Calculated properties

With DFT (PBE), we obtain for a 2D sheet of indium monoselenide (under an in-plane biaxial strain of -1%) (remark: without LO-TO splitting) a highest Γ-point phonon frequency of 220 cm⁻¹. With GFN1-xTB (tight binding), we obtain for LiMo<sub>3</sub>Se<sub>6</sub> in P-3m1 (remark: doubtful: it relaxed to a cell whose proportions differ from the given one's by over 8%; without LO-TO splitting) a highest Γ-point phonon frequency of 342 cm⁻¹. Calculations on HgGa2S4 in Ama2 with DFT (PBEsol) yield a volume of 22 Å^3/atom. As measured, HgGa2S4 (I-4) has a volume of 22.21 Å³/atom (diffraction). Calculations on Ba3SrNb2O9 in P63/mmc (at 6 GPa) with revPBE yield a directionally averaged hole effective mass (harmonic mean) of 2.656 m_e. With rev-vdW-DF2, we obtain for PdSeS in P2<sub>1</sub>/c (remark: without LO-TO splitting) a highest Γ-point phonon frequency of 404 cm⁻¹. With revPBE, we obtain for a free-standing 2D crystal of Ga3TeSeS (remark: doubtful: it includes the strain energy of another functional's geometry) a heat of formation of -0.5 eV atom⁻¹. Calculations on Pb<sub>3</sub>ZrTi<sub>2</sub>O<sub>9</sub> in P4mm with DFT (PBE) yield an average electron effective mass of 0.97 m_e. Calculations on 2H-tin disulfide with DFT-LDA yield a volume of 22 Å^3/atom.